| crystal | space group | system | method | remark | result | lab value |
|---|---|---|---|---|---|---|
| ZnTlAs3O6 | R3 | - | DFT-HSE06 | - | calculated Eg^dir 4.194 eV | - |
| 4H-Ag | P63/mmc | -2.4% uniaxial strain along [11-20] | MACE-MPA-0 (machine-learned potential) | without LO-TO splitting | highest-frequency Γ mode without LO–TO splitting 147 1/cm | - |
| SrCo2Ge2 | I4/mmm | - | DFT-r2SCAN | without LO-TO splitting | highest-frequency Γ mode without LO–TO splitting 299 1/cm | - |
| CdGdNiGe2 | F222 | - | DFT-PBEsol | - | average volume per atom 18.1 A^3/atom | - |
| KRbCdFCl3 | Imm2 | - | r²SCAN+D3(BJ) | doubtful: the cell and its end members may not have kept one structure | ΔE_mix vs. Immm Rb2CdFCl3 and Immm K2CdFCl3 0.553 meV/atom | - |
| Ge2Si3 | R-3m | - | DFT-PBEsol | - | lowest optical-branch frequency at the BZ center (negative for an imaginary mode) 58.19 1/cm; average κL at 300 K 60.86 W m-1 K-1; κph(300 K) perpendicular to the c axis 68.87 W m-1 K-1; lattice thermal conductivity (κxx + κyy + κzz)/3 at 300 K with one isotope per element 71.34 W m-1 K-1 | - |
| TaFePtPd | I-4m2 | -2% (001) biaxial strain | EAM (force field) | doubtful: it relaxed to a cell whose proportions differ from the given one's by over 8% | average volume per atom 14.5 A^3/atom | - |
| IrPt4 | I4/m | -1% uniaxial deformation along [110] | DFT-HSE06 | - | calculated band gap 0.00 eV | - |
| Ta2Ti3C2N3 | P3m1 | constrained to the Ta2Mo3C2N3 lattice | PBEsol+DMFT | - | calculated band gap 0.00 eV | - |
| YGaOSe2 | P4/nmm | - | TASK | - | calculated band gap 1.66 eV | - |
| L12 Ni3Pd | Pm-3m | - | r²SCAN+SOC | - | average DOS within approximately ±0.2 eV of the Fermi level 1.314 states/eV per atom; maximum local spin moment 0.832 Bohr magnetons; maximum magnitude of the site-projected orbital moment 0.060 Bohr magnetons | - |
| LuScAu2O6 | P2/m | +3% (100) biaxial strain | DFT-HSE06 | - | average volume per atom 14.0 A^3/atom | - |
| Hf3Ti2In | Cmmm | - | DFT-r2SCAN | - | lowest optical-branch frequency at the BZ center (negative for an imaginary mode) 98.42 1/cm | - |
| MgYZnGe2 | P3m1 | - | WC | - | average DOS within approximately ±0.2 eV of the Fermi level 0.412 states/eV per atom | - |
| BaAu2P4 | Fddd | +2% biaxial strain in the (010) plane, other dimensions held | HISS | - | calculated Eg^dir 1.271 eV; strain energy 5.951 meV/atom; average of the two in-plane principal stresses (tension taken as positive) 1.941 GPa | - |
| CsAuHgTe2 | Cmme | - | DFT-PBEsol | - | average volume per atom 35.9 A^3/atom | - |
| Mg4GeSe5 | I4/m | - | DFT-HSE06 | - | speed of sound (shear waves, polycrystal) 3.103 km s⁻¹; ΘD (elastic) 371.6 K | - |
| chalcopyrite AgTlSe2 | I-42d | - | DFT-HSE06 | - | calculated band gap 0.00 eV | AgTlSe2 (phase not stated): band gap = 0.7 eV |
| SnGe3 | R3m | +0.5% (0001) biaxial strain | DFT-r2SCAN | - | unit-cell edge length a 4.200 Å; c 20.46 Å; calculated density 5.364 g/cm3; average distance from each atom to its closest neighbor 2.515 Å; minimum distance from Sn to its nearest neighbors 2.604 Å; longest Sn bond length in the first coordination shell 2.655 Å | - |
| VIrGe | F-43m | - | DFT-HSE06 | - | bulk elastic modulus 214 GPa | - |
| RbScO2 | P63/mmc | -2% uniaxial strain along [1-100] | PET-OMAD-S (machine-learned potential) | - | average volume per atom 14.2 A^3/atom | unstrained RbScO2 (P63/mmc): volume = 14.63 Å³/atom (diffraction) |
| RbNaLi2Te2 | P4mm | - | DFT (LDA) | doubtful | directionally averaged hole effective mass (harmonic mean) 0.717 m_e | - |
| YLa | P-3m1 | - | DFT-PBEsol | - | bulk elastic modulus 34 GPa | - |
| PtMn | P4/mmm | - | r²SCAN+rVV10 | - | average volume per atom 14.6 A^3/atom | volume = 14.66 Å³/atom (diffraction) |